1. beta-Ga$_2$Se$_3$ (Cc), Ni$_{\mathrm{Ga}}$ (site 2 of 2), 1/12 substitution: DFT-r2SCAN lattice parameter along the a axis 6.712 angstrom, b lattice parameter 11.74 angstrom, lattice parameter c 6.674 angstrom, avg. dopant–NN distance (4 neighbors) 2.355 angstrom, relative change in volume per atom -1.087 %
2. ordered Sn$_{0.5}$Ge$_{0.5}$ (R$\bar{3}$m): DFT-r2SCAN lattice parameter along the a axis 4.335 angstrom, lattice parameter c 42.74 angstrom
3. alpha-PbO2 (Pbcn): DFT-r2SCAN lattice parameter along the a axis 5.057 angstrom, b lattice parameter 5.957 angstrom, lattice parameter c 5.489 angstrom; vs measured: a = 4.948, b = 5.951, c = 5.497 Å (diffraction, on the paper's own axes)
4. KBaCoH$_6$ (F$\bar{4}$3m), Ag$_{\mathrm{K}}$, 1/8 substitution: DFT-PBEsol lattice parameter along the a axis 7.701 angstrom, relative change in volume per atom -1.311 %
5. Pb$_6$SSe$_3$Te$_2$ (Pmm2), Ga$_{\mathrm{Pb}}$ (site 1 of 6), 1/24 substitution: DFT-r2SCAN lattice parameter along the a axis 4.406 angstrom, b lattice parameter 6.246 angstrom, lattice parameter c 13.37 angstrom, avg. dopant–NN distance (6 neighbors) 3.044 angstrom, relative change in volume per atom -0.774 %
6. 1T-ZrTe$_2$, Mo$_{\mathrm{Zr}}$, 1/9 substitution: rVV10 lattice parameter along the a axis 3.982 angstrom, lattice parameter c 6.748 angstrom, avg. dopant–NN distance (6 neighbors) 2.863 angstrom, relative change in volume per atom -1.557 %
7. Zr$_3$Ta$_2$Ge$_3$ (P6$_3$/mcm), Nb$_{\mathrm{Zr}}$, 1/12 substitution: DFT-r2SCAN lattice parameter along the a axis 7.920 angstrom, lattice parameter c 5.427 angstrom, avg. dopant–NN distance (15 neighbors) 3.155 angstrom, relative change in volume per atom -0.779 %
8. Ca2PtPd3Ga4 (C222): DFT-PBEsol lattice parameter along the a axis 5.760 angstrom, b lattice parameter 5.761 angstrom, lattice parameter c 10.99 angstrom
9. Ba$_2$MgB$_2$S$_6$ (C2/m): DFT-HSE06 lattice parameter along the a axis 11.43 angstrom, b lattice parameter 6.418 angstrom, lattice parameter c 7.711 angstrom
10. ordered Ga$_{0.8}$Al$_{0.2}$As$_{0.8}$Sb$_{0.2}$ (R3m): DFT-HSE06 lattice parameter along the a axis 4.085 angstrom, lattice parameter c 50.03 angstrom, mass per unit volume 5.012 g/cm3, average nearest-neighbor distance ⟨d$_{NN}$⟩ 2.475 angstrom, shortest interatomic distance 2.452 angstrom
11. Y$_3$Co$_2$, slab cut parallel to the (0001) plane, thickness: approx. 12 Å: DFT-PBEsol lattice parameter along the a axis 4.578 angstrom, average nearest-neighbor distance ⟨d$_{NN}$⟩ 2.744 angstrom, thickness d from the bottommost to the topmost atom 9.622 angstrom
12. wurtzite ZnS: DFT-r2SCAN lattice parameter along the a axis 3.806 angstrom, lattice parameter c 6.245 angstrom; vs measured: a = 3.811, c = 6.234 Å (wurtzite, 300 K)
13. PtS2, sheet: DFT-r2SCAN lattice parameter along the a axis 3.538 angstrom, thickness d from the bottommost to the topmost atom 2.479 angstrom
14. CaNi4Sn2 (I4/mcm): DFT-r2SCAN lattice parameter along the a axis 7.642 angstrom, lattice parameter c 7.789 angstrom
15. Rh$_3$Ni$_2$ (I4/mmm), Pd$_{\mathrm{Rh}}$ (next to 4 Ni and 8 Rh), 1/15 substitution: DFT-r2SCAN lattice parameter along the a axis 2.659 angstrom, lattice parameter c 17.72 angstrom, avg. dopant–NN distance (12 neighbors) 2.657 angstrom, relative change in volume per atom 0.337 %
16. Al$_4$Hf$_2$NbC$_6$ (R$\bar{3}$m), Hf-site vanadium, 1/8 substitution: DFT-r2SCAN lattice parameter along the a axis 3.280 angstrom, lattice parameter c 48.37 angstrom, avg. dopant–NN distance (6 neighbors) 2.277 angstrom, relative change in volume per atom -1.003 %
17. NiTi (Pnma): DFT-r2SCAN lattice parameter along the a axis 5.164 angstrom, b lattice parameter 4.063 angstrom, lattice parameter c 5.094 angstrom, mass per unit volume 6.622 g/cm3, average nearest-neighbor distance ⟨d$_{NN}$⟩ 2.485 angstrom, shortest interatomic distance 2.485 angstrom; vs measured: NiTi (austenite, Pm-3m): density = 6.45 g/cm³ (typical value for wire)
18. Ti$_4$C$_3$S (P6$_3$/mmc), F$_{\mathrm{C}}$ (site 2 of 2), F doping level: 16.7%: DFT-r2SCAN lattice parameter along the a axis 3.126 angstrom, lattice parameter c 22.23 angstrom, avg. dopant–NN distance (6 neighbors) 2.480 angstrom, relative change in volume per atom 4.154 %
19. LiCd$_2$ScTe$_4$ (Fmm2): DFT-PBEsol (remark: doubtful: a label or description may not fit the structure that was computed) lattice parameter along the a axis 9.146 angstrom, b lattice parameter 9.149 angstrom
20. Co$_3$Si (I4/mmm), As$_{\mathrm{Si}}$, 1/8 substitution: DFT-PBEsol lattice parameter along the a axis 3.523 angstrom, lattice parameter c 6.659 angstrom, avg. dopant–NN distance (12 neighbors) 2.471 angstrom, relative change in volume per atom 0.588 %
21. 6H-BaRuO3 (P63/mmc), Au substituting for Ru (site 2 of 2), 1 in 6: DFT-r2SCAN lattice parameter along the a axis 5.723 angstrom, lattice parameter c 14.46 angstrom, avg. dopant–NN distance (6 neighbors) 2.279 angstrom, relative change in volume per atom 3.913 %
22. CaAuAgIn (F$\bar{4}$3m): DFT-r2SCAN lattice parameter along the a axis 6.981 angstrom, mass per unit volume 8.976 g/cm3, average nearest-neighbor distance ⟨d$_{NN}$⟩ 3.023 angstrom, shortest interatomic distance 3.023 angstrom
23. reidite (ZrSiO4) (I41/a), Cu substituting for Si, 1 in 4: DFT-r2SCAN lattice parameter along the a axis 4.798 angstrom, lattice parameter c 10.48 angstrom, avg. dopant–NN distance (4 neighbors) 1.850 angstrom, relative change in volume per atom 1.885 %
24. Ti5C3P2 (R-3m): DFT-r2SCAN lattice parameter along the a axis 3.173 angstrom, lattice parameter c 41.61 angstrom